Formula	Symmetry	System	Theory	Volume [Å³ per atom]	experiment
Li2AgBi	F-43m	+0.5% uniaxial strain along [001]	PET-OMat-S (machine-learned potential)	20.1	unstrained Li2AgBi (F-43m): volume = 19.10 Å³/atom (diffraction)